DFT results

When MnCrB4 (P6/mmm) (2 + 2 superlattice) is calculated with SevenNet-0 (machine-learned potential), the V/N is 7.5 A^3/atom. When Zr3In intermetallic (Pm-3n) is calculated with r2SCAN, the formation energy is -0.29 eV per atom. When Fe2CoAl2Ga2 (Fmmm) (1 + 1 superlattice) is calculated with PBEsol (remark: doubtful: the average over energy may be far from the value at the Fermi level itself, and can even change the other way), the average DOS within approximately ±0.4 eV of the Fermi level is 0.709 states/eV per atom. When a sheet of BSe (two layers, turned 180°, Se over a hollow) is calculated with LDA, the valence band maximum below the vacuum level is 5.58 eV. We ran vdW-DF2 on MgYCuAsP (P3m1) (2 + 2 superlattice) and found that its formation energy is -0.88 eV per atom. We ran WC on TlSnBi intermetallic (P3m1) and found that its average DOS within approximately ±0.4 eV of the Fermi level is 0.499 states/eV per atom. When WMoRuRh intermetallic (P4/mmm) (2 + 2 superlattice) is calculated with PBEsol, the formation energy is -0.07 eV per atom. When Mo2RhCu5 intermetallic (Amm2) is calculated with r2SCAN, the formation energy is 0.26 eV per atom. When Hg2CuTi-type Mn2CoGe is calculated with r2SCAN (remark: doubtful: the run may have ended in a false, metastable or unconverged electronic or spin state), the magnetic moment per atom is 2.24 μ_B/atom. As measured, it has a saturation moment per atom of 0.7475 μB (polycrystal, 5 K, SQUID). When PdPbS (Pca21) is calculated with PBEsol, the V/N is 20.1 A^3/atom. We ran r2SCAN on Hf3Zr3MnInBi (P3) (2 + 2 superlattice) and found that its formation energy is -0.20 eV per atom. We ran r2SCAN on TaMnFe intermetallic (Imma) and found that its V/N is 12.6 A^3/atom. We ran HSE06 on Pt5Sn intermetallic (Cmmm) and found that its average DOS within approximately ±0.4 eV of the Fermi level is 0.604 states/eV per atom. We ran WC on CrFeIrPt intermetallic (Pmm2) (1 + 1 superlattice) (remark: not the ground state) and found that its average DOS within approximately ±0.4 eV of the Fermi level is 1.405 states/eV per atom, its DOS spin polarization near EF is 5.24 % and its maximum spin magnetic moment on a single atom is 2.817 μ_B. We ran vdW-DF-cx on HfCrCu6 intermetallic (P4/mmm) (1 + 1 superlattice) and found that its average DOS within approximately ±0.4 eV of the Fermi level is 0.699 states/eV per atom, its DOS spin polarization near EF is -5.24 % and its maximum spin magnetic moment on a single atom is 3.479 μ_B. When TaZrInAl intermetallic (P4mm) is calculated with HSE06, the formation energy is -0.26 eV per atom. We ran HSE06 on Cs2NiRhS4 (P2/m) (3 + 3 superlattice) and found that its calculated E_gap is 0.00 eV. We ran MACE-MPA-0 (machine-learned potential) on the gadolinium indium oxide Gd3InO (Pm-3m) and found that its GH is 45.29 GPa, its Young's modulus E in the Hill approximation is 115.7 GPa, its elastic stiffness constant C11 is 144.8 GPa, its elastic stiffness constant C12 is 57.84 GPa, its elastic stiffness constant C44 is 46.54 GPa and its maximum phonon frequency at Γ (simulation cell) is 315.6 cm^-1. When La2Pt2CuAuZn4 (P-4m2) (1 + 1 superlattice) is calculated with r2SCAN (remark: doubtful), the c-axis lattice parameter is 11.18 Å. When the chromium molybdenum boride CrMoB (P4/mbm) (1 + 1 superlattice) is calculated with r²SCAN+rVV10, the average DOS within approximately ±0.4 eV of the Fermi level is 0.691 states/eV per atom. When the chromium tin germanide Cr6SnGe (P-3m1) (2 + 2 superlattice) is calculated with HSE06, the average DOS within approximately ±0.4 eV of the Fermi level is 0.453 states/eV per atom. We ran MACE-MPA-0 (machine-learned potential) on CaYSeS (P4/mmm) (1 + 1 superlattice) and found that its V/N is 23.5 A^3/atom. We ran mBEEF on the lanthanum palladium platinum germanide La2PdPtGe4 (Amm2) (1 + 1 superlattice) (remark: doubtful: it includes the strain energy of another functional's geometry) and found that its formation energy is -1.00 eV per atom. When TiPdAu intermetallic (Cmme) (2 + 2 superlattice) is calculated with PBEsol, the V/N is 15.8 A^3/atom.